DFT results

compound; space group; experimental value; theory; atomic volume [Å^3/atom]
Sc2Mn3Ir; C2/m; -; r²SCAN; 16.3
LiSc2O; R-3m; -; r²SCAN; 17.1
CdHg3Mg8S12; P1; -; r2SCANh; 23.5
La2Th2C3; R-3m; -; r²SCAN; 23.5
ZrDyN2; R-3m; -; r²SCAN; 13.1
Ho5PbTe5; C2/m; -; r2SCANh; 31.4
Ag3Sn3Ge2P6; I-43m; -; r²SCAN; 22.3
Sc2Ni3IrGe4; P4mm; -; r²SCAN; 15.4
ordered Mg0.9375Zn0.0625B9N; R3m; -; r²SCAN; 7.9
ZrNiTe2; Cmce; -; r2SCAN+rVV10; 24.7
Rb2TeO3; C2/m; volume 22.73 Å³/atom (diffraction); r²SCAN; 23.4
ZrSr6O8; Fm-3m; -; r2SCAN+rVV10; 17.2